CaZn$_2$Ge$_2$(100) surface [P4/nmm], 4.2 Å film by DFT (PBEsol) -> WF 4.0 eV
CaLaCu$_4$Ge$_4$(010) surface [C2/m], 8.4 Å film by optB88-vdW -> WF 4.0 eV
AgIn, (100)-oriented film, about 7 Å thick (on the ordered crystal's own axes), with Ga for the outermost In by DFT (PBE) -> WF 4.3 eV
Mo$_2$AsP(100) surface [Pmn2$_1$], 5.0 Å film by DFT-LDA -> WF 4.7 eV
GeSb$_2$SeTe$_3$, Bi dopant on a Te site (next to 3 Ge) in a sheet, 1 in 12 by DFT (PBEsol) (remark: doubtful) -> WF 4.3 eV
CrB-type HfNi(001) surface, 12.0 Å film by DFT (PBEsol) -> WF 4.1 eV
ScHf3 [P63/mmc], (10-10) surface, 11.1 Å film by rVV10 -> WF 3.8 eV
Fe [Fm-3m], (001) surface, 6.8 Å film by r2SCAN meta-GGA (remark: doubtful) -> WF 5.0 eV [lab value: Fe (Im-3m): work function 4.67 eV ((001) face)]
Sr$_2$CuO$_3$(001) surface [Immm], 18.8 Å film by PBEsol+D3(BJ) -> WF 2.2 eV
LiNb$_2$O$_5$(010) surface [Pmmn], 18.2 Å film by DFT (PBEsol) -> WF 3.4 eV
Hf$_2$Te$_3$S$_3$, 2D sheet by DFT (PBE) (remark: doubtful) -> WF 4.7 eV
MoGeSi(110) surface [I4mm], 4.6 Å film by DFT (PBEsol) -> WF 4.3 eV
CoFe [R-3m], (10-10) surface, 5.7 Å film by DFT (PBE) -> WF 4.5 eV
D0a TaNi$_3$(100) surface, 8.5 Å film by DFT (PBE) -> WF 4.8 eV
Pt2GeSi [P21/m], (010) surface, 3.7 Å film by DFT-LDA -> WF 5.0 eV
WMoS$_3$Te, Ta dopant on a W site in a sheet, 25% Ta by r2SCAN meta-GGA (remark: doubtful) -> WF 5.9 eV